Task: estimate the PET-OMat-S (machine-learned potential) result for ZrNb2MoN4 in #8 ((100) biaxial strain, ε = +3%).
Answer: volume per atom 11.6 Å³ per atom

Task: estimate the SCAN result for B8 BeTe.
Answer: volume per atom 19.1 Å³ per atom

Q: What does PBE give for In2GaAlO6 in #146 (uniaxial [0001] strain of +2%)?
A: The volume per atom is 11.2 Å³ per atom.

Q: What does PBE give for La2ZnZr3O10 in #119?
A: The volume per atom is 14.5 Å³ per atom.

Q: What does PBE give for ScLuO3 in #156 ((0001) biaxial strain, ε = +2.4%)?
A: The volume per atom is 12.3 Å³ per atom.

Q: What does PET-MAD-S 1.6 (machine-learned potential) give for cubic BaF2?
A: The volume per atom is 19.8 Å³ per atom.
Experiment gives it a volume of 19.86 Å³/atom (diffraction).

Task: estimate the SevenNet-l3i5 (machine-learned potential) result for YGaAl2O6 in R32 (+1% biaxial strain in the (0001) plane).
Answer: volume per atom 10.8 Å³ per atom

Q: What does PET-OMAD-S+D3(BJ) (machine-learned potential) give for Cd3SeTe2 in #156 (P3m1-type order, 17% pairs of dissimilar atoms)?
A: The volume per atom is 31.0 Å³ per atom.